Simulation summary

| Crystal | Symmetry | System | lab value | Theory | Remark | Result |
|---|---|---|---|---|---|---|
| ordered Sn0.75Si0.25O2 | C2/m | - | - | HSE03 | - | calculated energy gap 2.9 eV |
| CaMgH4 | I41md | - | - | AM05 | doubtful: it includes the strain energy of another functional's geometry | E_mix (ref. MgH2 and CaH2, both P42/mnm) 15.94 meV/atom |
| ThCr2Si2-type BaRu2As2 | I4/mmm | Si substituting for As, 10% Si | - | PBEsol | - | electronic density of states near the Fermi level (within about 0.4 eV) 0.388 states/eV per atom |
| Cd2HgS2Se | Cm | - | - | LDA | - | a-axis length 13.73 Å; unit-cell parameter b 4.146 Å; unit-cell parameter c 5.849 Å |
| ScAlN2 | I41/amd | (001) surface, 6.3 Å film | - | rev-vdW-DF2 | - | E_vac − E_VBM 4.0 eV |
| Ba2ZrTiO6 | P4mm | chlorine substitutional on oxygen (Cl_O) (next to 2 Zr), 1/24 substitution | - | SevenNet-0 (machine-learned potential) | - | substitution energy 3.2 eV |
| Y2Sc4AlInN8 | Fmmm | - | - | AM05 | - | me* 0.24 m₀ |
| ordered MoSe0.5S1.5 | Cm | - | MoSe0.5S1.5 (alloy, P63/mmc): optical gap 1.79 eV (1 layer, photoluminescence) | HSE06 | - | calculated energy gap 1.3 eV |
| ZrS2 | P21/c | - | ZrS2 (P-3m1): formation enthalpy -135.3 kcal/mol (298 K) | PET-MAD-S 1.6 (machine-learned potential) | - | formation energy per atom -1.8 eV atom⁻¹ |
| HfC | P63mc | (10-10) surface, 9.8 Å film | HfC (phase not stated): mean surface energy 1.825 J/m² (1773 K, multiphase equilibrium) | PBE | doubtful: it includes the strain energy of another functional's geometry | E_surf 2.0 J m⁻² |
| YBiAlGaO6 | R3 | - | - | PBEsol | - | E_mix (ref. Bi2AlGaO6 and Y2AlGaO6, both R3) 12.72 meV/atom; directionally averaged hole effective mass (harmonic mean) 1.628 m₀ |
| SrCdGeTe4 | P-42m | - | - | PET-OMat-S+D3(BJ) (machine-learned potential) | - | single-crystal elastic constant C44 14.47 GPa |
| ordered InAs0.5Sb0.5 | P3m1 | (11-20) slab, slab thickness = 9.1 Å | - | LDA | - | CBM depth below vacuum 4.3 eV |
| ZrPtGe2 | Pmn21 | - | - | PBE | - | electronic density of states near the Fermi level (within about 0.4 eV) 0.408 states/eV per atom |
| Sn2PtSSe5 | Cm | - | - | r2SCAN | doubtful | directionally averaged hole effective mass (harmonic mean) 0.609 m₀ |
| SnGe2SSe2 | P3m1 | - | - | PBEsol | - | single-crystal elastic constant C44 41.09 GPa; ν_VRH 0.234; isotropic aggregate VP 4.044 km/s; vt (polycrystal) 2.384 km/s; Debye characteristic temperature from elastic data 278.9 K |
| Sc2AlN3 | Cmcm | (001) surface, 4.3 Å film | - | LAK | - | calculated Eg^dir 1.719 eV |
| TiOsP | P-62m | niobium substitutional on titanium (Nb_Ti), 11.1% Nb doping | - | PBEsol | - | a-axis length 6.208 Å; unit-cell parameter c 3.701 Å; doped-site bond distance d_avg, averaged over the 15 nearest neighbours 2.891 Å; relative change in volume per atom 0.462 % |
| Ga2AsN | P-4m2 | - | - | optB88-vdW | - | Debye characteristic temperature from elastic data 380.5 K |
| Al5P2As3 | R3m | (11-20) surface, 5.9 Å film | - | HSE06 | - | CBM depth below vacuum 4.9 eV |
| IrPt | - | (010) film, about 8 Å thick, with Co for the outermost Ir | - | PBE | - | net spin moment 0.6 μB per atom |
| GaAlO3 | R-3c | - | GaAlO3 (alloy, R-3c): band gap 6.45 eV (film, XPS energy-loss onset) | LDA | - | calculated energy gap 3.0 eV |
| Co9S8 | I4/mmm | Cu substituting for Co (6-fold site), 1 in 18 | - | LDA | - | electronic density of states near the Fermi level (within about 0.4 eV) 0.517 states/eV per atom |
| Pd4SiGe3 | Pm | - | - | PBEsol | - | average bond length from Si to its 8 closest atoms 2.604 Å; average bond length from Ge to its 8 closest atoms 2.646 Å |
| ScZrGa2Ge2 | Amm2 | (010) slab, slab thickness = 5.8 Å | - | PBEsol | - | E_vac − EF 3.9 eV |
| RbSbF6 | R-3 | (11-20) slab, slab thickness = 7.7 Å | - | HSEsol | - | CBM depth below vacuum 3.8 eV |
| AlSb | F-43m | (110) slab, slab thickness = 8.7 Å | bulk AlSb (sphalerite, F-43m): band gap 1.58 eV (300 K, indirect) | PBEsol | - | calculated energy gap 0.7 eV |
| ScTi3N4 | Pm-3m | magnesium substitutional on titanium (Mg_Ti), 1/12 substitution | - | PBE | - | a-axis length 4.316 Å; doped-site bond distance d_avg, averaged over the 6 nearest neighbours 2.193 Å; relative change in volume per atom 0.360 % |
| VTaO4 | Cmmm | neutral vanadium antisite on the tantalum site, supercell of 24 atoms | - | PBE | - | electronic density of states near the Fermi level (within about 0.4 eV) 0.468 states/eV per atom; spin polarization near EF 99.56 %; total spin moment per cell 8 Bohr magnetons; maximum site-projected spin moment 1.661 Bohr magnetons |
| CdAs2O6 | P-31m | (11-20) slab, slab thickness = 7.3 Å | - | PBE | - | calculated energy gap 1.6 eV |
| MgAlB4 | Immm | - | - | PBEsol | - | volume per atom 9 Å³ per atom |
| W3AlC2 | P63/mmc | - | - | PBEsol | doubtful: it includes the strain energy of another functional's geometry | formation energy per atom 0.1 eV atom⁻¹ |